Simulation summary

PBE run on Co2RhRu (C2/m), +2% (100) biaxial strain finished: N(E) within ~0.2 eV of EF = 1.582 states/eV per atom, Fermi-surface average of vF = 2.841 10⁵ m/s, spin polarisation in the vicinity of the Fermi level = -16.36 %, largest single-site spin moment (m_max) = 1.483 μ_B, ΔE vs. the undeformed cell = 14.43 meV per atom, average in-plane stress (σxx + σyy)/2 (tensile > 0) = 8.966 GPa
LDA run on AuCu3-type Pt3Lu finished: N(E) within ~0.2 eV of EF = 0.675 states/eV per atom, Fermi-surface average of vF = 3.955 10⁵ m/s
PBEsol run on Co2NiSi6 (P-3m1), +5.4% shear strain between [1-100] and [11-20] finished: N(E) within ~0.2 eV of EF = 0.240 states/eV per atom
r2SCAN run on Zr3Ag (Pm-3m), -0.5% biaxial strain in the (001) plane finished: N(E) within ~0.2 eV of EF = 1.326 states/eV per atom, Fermi-surface average of vF = 2.702 10⁵ m/s, ΔE vs. the undeformed cell = 0.408 meV per atom, average in-plane stress (σxx + σyy)/2 (tensile > 0) = -0.571 GPa
PW91 run on ordered Sn0.5Ge0.5 (P63/mmc) finished: N(E) within ~0.2 eV of EF = 0.518 states/eV per atom, Fermi-surface average of vF = 9.776 10⁵ m/s, total energy per atom referenced to the wurtzite (B4) structure = 162.4 meV per atom
RPBE run on Cu2TaTi (Pmm2) finished: N(E) within ~0.2 eV of EF = 0.732 states/eV per atom, Fermi-surface average of vF = 3.466 10⁵ m/s
r2SCAN run on PbMgF6 (P4/mmm), P = 3 GPa finished: N(E) within ~0.2 eV of EF = 0.283 states/eV per atom
PBEsol run on face-centered cubic Au finished: N(E) within ~0.2 eV of EF = 0.284 states/eV per atom, Fermi-surface average of vF = 13.36 10⁵ m/s, Hill shear modulus = 23.98 GPa, E_Hill = 68.81 GPa, c11 = 193.4 GPa, c12 = 166.6 GPa [measured: shear modulus 27 GPa, Young's modulus 82.7 GPa (wrought), C11 196 GPa (single crystal), C12 163.8 GPa (single crystal)]
SCAN run on CdI2-type TiTe2 finished: N(E) within ~0.2 eV of EF = 0.412 states/eV per atom, Fermi-surface average of vF = 4.867 10⁵ m/s
PBE run on Pt2LaSi2 (P4/nmm), +2.4% shear, axes [001] and [110] finished: N(E) within ~0.2 eV of EF = 0.523 states/eV per atom, ΔE vs. the undeformed cell = 2.257 meV per atom, shearing stress (τ) = 1.691 GPa
PBEsol run on FeAs (Fm-3m) (remark: not the ground state) finished: N(E) within ~0.2 eV of EF = 1.526 states/eV per atom, Fermi-surface average of vF = 2.840 10⁵ m/s, spin polarisation in the vicinity of the Fermi level = -63.17 %, largest single-site spin moment (m_max) = 2.095 μ_B, ΔE (vs. P63/mmc phase) = 410.4 meV per atom [measured: FeAs (MnP type, Pnma): ordered moment 0.5 μB (for Fe, double helix magnetic order)]
LDA run on ZnCuO2 (P-4m2), +3% (001) biaxial strain finished: N(E) within ~0.2 eV of EF = 0.599 states/eV per atom, ΔE vs. the undeformed cell = 4.051 meV per atom, average in-plane stress (σxx + σyy)/2 (tensile > 0) = 2.026 GPa
LDA run on VZrHfTe6 (P3m1), under uniaxial strain of +4.5% in the [1-100] direction, other dimensions fixed finished: N(E) within ~0.2 eV of EF = 0.524 states/eV per atom, spin polarisation in the vicinity of the Fermi level = 42.15 %, largest single-site spin moment (m_max) = 1.300 μ_B
WC run on Al2ZnSe4, two-dimensional structure finished: N(E) within ~0.2 eV of EF = 0.180 states/eV per atom
PBEsol run on NbZrO4 (P-4m2) finished: N(E) within ~0.2 eV of EF = 0.638 states/eV per atom
SCAN run on CrMoNi6 (Pmm2) finished: N(E) within ~0.2 eV of EF = 0.925 states/eV per atom, spin polarisation in the vicinity of the Fermi level = 18.92 %, largest single-site spin moment (m_max) = 2.776 μ_B
PBEsol run on L10 FeNi, P = 3 GPa finished: N(E) within ~0.2 eV of EF = 0.625 states/eV per atom, Fermi-surface average of vF = 4.493 10⁵ m/s, spin polarisation in the vicinity of the Fermi level = -25.86 %, largest single-site spin moment (m_max) = 2.480 μ_B [measured: Fe0.5Ni0.5 (alloy, Fm-3m) at ambient pressure: ordered moment 2.54 μB (single crystal, for Fe, 300 K, disordered, neutron scattering)]
PBE run on InZnY (Imma), uniaxial [010] strain of -1.5% finished: N(E) within ~0.2 eV of EF = 0.844 states/eV per atom, ΔE vs. the undeformed cell = 1.847 meV per atom, uniaxial stress (tension positive) = -1.528 GPa
PW91 run on InTiZrN (P-6m2) finished: N(E) within ~0.2 eV of EF = 0.520 states/eV per atom
PBEsol run on AuCuSn8 (C222) (remark: doubtful) finished: N(E) within ~0.2 eV of EF = 0.456 states/eV per atom
r2SCAN run on YAgTe2 (P4/mmm), P = 1 GPa finished: N(E) within ~0.2 eV of EF = 0.251 states/eV per atom, Fermi-surface average of vF = 4.937 10⁵ m/s
PBEsol run on Ge3C (P3m1), under uniaxial strain of -2.4% in the [11-20] direction, other dimensions fixed finished: N(E) within ~0.2 eV of EF = 0.192 states/eV per atom, ΔE vs. the undeformed cell = 4.999 meV per atom, uniaxial stress (tension positive) = -3.530 GPa
r2SCAN run on HgAl2CSi (P3m1), at 3 GPa (remark: doubtful) finished: N(E) within ~0.2 eV of EF = 0.310 states/eV per atom
optB88-vdW run on GeSi2C2Sn (Cm), uniaxial [010] strain of +1.5% finished: N(E) within ~0.2 eV of EF = 0.040 states/eV per atom
r2SCAN run on NbVP2 (P3m1), P = 6 GPa finished: N(E) within ~0.2 eV of EF = 0.648 states/eV per atom
LDA run on TaSe2 (R-3m) finished: N(E) within ~0.2 eV of EF = 0.511 states/eV per atom, Fermi-surface average of vF = 5.510 10⁵ m/s
PBEsol run on GaCuSSe (P3m1), uniaxial [0001] strain of +0.75% finished: N(E) within ~0.2 eV of EF = 0.246 states/eV per atom, Fermi-surface average of vF = 2.386 10⁵ m/s, ΔE vs. the undeformed cell = 0.394 meV per atom, uniaxial stress (tension positive) = 0.852 GPa
WC run on VTe2, two-dimensional structure (remark: doubtful) finished: N(E) within ~0.2 eV of EF = 0.773 states/eV per atom, largest single-site spin moment (m_max) = 0.369 μ_B
r2SCAN run on MnCoGe (P63/mmc) finished: N(E) within ~0.2 eV of EF = 0.553 states/eV per atom, spin polarisation in the vicinity of the Fermi level = -9.85 %, largest single-site spin moment (m_max) = 3.405 μ_B [measured: ordered moment 2.4 μB (hexagonal Ni2In-type, for Mn, NMR)]
PBEsol run on face-centered cubic Pd finished: N(E) within ~0.2 eV of EF = 2.121 states/eV per atom, Fermi-surface average of vF = 2.953 10⁵ m/s, Hill shear modulus = 53.05 GPa, E_Hill = 146.4 GPa, c11 = 244.9 GPa, c12 = 182.8 GPa [measured: shear modulus 46 GPa, Young's modulus 115 GPa (fcc, 293 K, static), C11 234.1 GPa, C12 176.04 GPa (fcc, single crystal, 300 K, adiabatic)]
PBEsol run on FeNi3 (R-3m), +1% (11-20) biaxial strain finished: N(E) within ~0.2 eV of EF = 1.214 states/eV per atom, Fermi-surface average of vF = 2.685 10⁵ m/s, spin polarisation in the vicinity of the Fermi level = -66.25 %, largest single-site spin moment (m_max) = 2.457 μ_B, ΔE vs. the undeformed cell = 2.570 meV per atom, average in-plane stress (σxx + σyy)/2 (tensile > 0) = 4.049 GPa [measured: unstrained FeNi3 (Pm-3m): ordered moment 3 μB (for Fe, ordered alloy, approximate value, neutron scattering)]
AM05 run on CuPt (P4/mmm), at 6 GPa (remark: doubtful) finished: N(E) within ~0.2 eV of EF = 0.924 states/eV per atom